| Crystal | Space group | System | Method | Remark | Result | expt. |
|---|---|---|---|---|---|---|
| intermetallic ZrRhCu2 | I4/mmm | - | r²SCAN | - | magnetization M 0.00 Bohr magnetons per atom | - |
| NaBiCl4 | P-1 | - | r²SCAN | - | V/N 26.6 A^3/atom | - |
| Pr2Pt2Te | R-3m | - | r2SCAN+rVV10 | 4f moments left out | magnetization M 0.00 Bohr magnetons per atom | - |
| LiZnP (lithium zinc phosphide) | P-4m2 | - | r²SCAN | - | V/N 16.2 A^3/atom | LiZnP (F-43m): volume 16.08 Å³/atom (diffraction) |
| Nb5B3C | Cmcm | - | PBEsol, Reuss's bound at 300 K | - | Reuss-averaged bulk modulus at 300 K (PBEsol) 252.3 GPa | - |
| KCuS (potassium copper sulfide) | Pnma | - | r2SCAN+rVV10 | - | mass density 2.61 g/cm3; formation energy ΔEcp relative to the most competing phases 36 meV atom⁻¹; cohesion energy 3.53 eV per atom | - |
| intermetallic WTc4 | I4/m | - | r²SCAN | - | mass density 13.05 g/cm3; formation energy ΔEcp relative to the most competing phases 118 meV atom⁻¹; cohesion energy 6.48 eV per atom; Fermi-level density of states 0.92 per eV per atom | - |
| ThCoSi | P4/nmm | - | r²SCAN | - | magnetization M 0.41 Bohr magnetons per atom | - |
| Tl4GeO4 | I-4 | - | G₀W₀@r2SCAN (with r2SCAN's spin-orbit coupling added) | - | computed Eg^dir (G0W0+SOC) 3.34 eV; smallest vertical gap minus band gap by single-shot GW including spin-orbit effects 0.06 eV | - |
| SrAg2Sn2Te4 (strontium silver tin telluride) | R-3m | - | HSE | - | computed Eg 1.23 eV | - |
| CsAg2As (cesium silver arsenide) | R-3m | - | GGA-PBE | - | enthalpy of formation -0.12 eV per atom | - |
| Ta2Te (tantalum telluride) | P4/nmm | - | r2SCAN, from the Fermi surface | - | mean free-carrier plasma frequency ωpl 2.28 eV | - |
| Nb2BN | Cmcm | - | r²SCAN | - | r2SCAN (∂p/∂T)_V at 300 K 5.21 MPa/K | - |
| Ag2TaNbO6 | P21/c | - | HSE | - | computed Eg 3.20 eV | - |
| K2MoGe2 (potassium molybdenum germanide) | R-3 | wavelength: 555, thickness: 200 | r²SCAN | - | color coordinate b* 8; CIELAB chroma 9; solar absorptivity of a planar surface 60 %; visible light transmittance of a film 200 nm thick 0.0 %; hyperbolic bandwidth 0.45 eV; 555 nm reflectivity contrast between light polarizations 5 points | - |
| Mg2ZnAsN | P4/mmm | - | DD-r2SCANH with spin-orbit coupling | - | computed Eg 0.62 eV | - |
| HgCd(SCN)4 | I-4 | - | DD-r2SCANH with spin-orbit coupling | - | Eg^dir − Eg (DD-r2SCANH) 0.16 eV | - |
| TiWO2(PO4)2 | P1 | - | r2SCAN+rVV10 | - | mass density 4.55 g/cm3; formation energy ΔEcp relative to the most competing phases 12 meV atom⁻¹; cohesion energy 6.09 eV per atom | - |
| intermetallic ThGa2 | I41/amd | - | r2SCAN+rVV10 | - | solar absorptivity of a planar surface 44 %; plasmonic quality factor −ε1/ε2 at 555 nm 0.00; 555 nm reflectivity 55 %; visible light transmittance of a film 10 nm thick 19 %; 555 nm reflectivity contrast between light polarizations 3 points; principal plasma energy ratio ħω_p,mid/ħω_p,max 1 | - |
| K2W4O13 (potassium tungsten oxide) | P6 | - | r²SCAN | - | computed Eg 2.60 eV | - |
| intermetallic InPb | I41/amd | - | r²SCAN | - | mass density 9.23 g/cm3; cohesion energy 2.59 eV per atom; Fermi-level density of states 0.46 per eV per atom | - |
| NbMoS4 | P-6m2 | - | vdW-DF3-opt2 | - | mass density 4.76 g/cm3; formation energy ΔEcp relative to the most competing phases 20 meV atom⁻¹; Fermi-level density of states 0.45 per eV per atom | - |
| Pb3P4O13 | P-1 | - | the Bethe-Salpeter equation (on r2SCAN's bands, from G0W0's gap) | - | computed first bright exciton energy (based on the G0W0 gap) 6.05 eV | - |
| NaSrNiGe (sodium strontium nickel germanide) | Cmcm | - | r²SCAN | - | lowest plasma energy ħω_p over all polarisations 2.08 eV; solar absorptivity of a planar surface 37 %; plasmonic quality factor −ε1/ε2 at 633 nm 0.88; 633 nm reflectivity 59 %; visible light transmittance of a film 10 nm thick 56 %; 633 nm reflectivity contrast between light polarizations 11 points | - |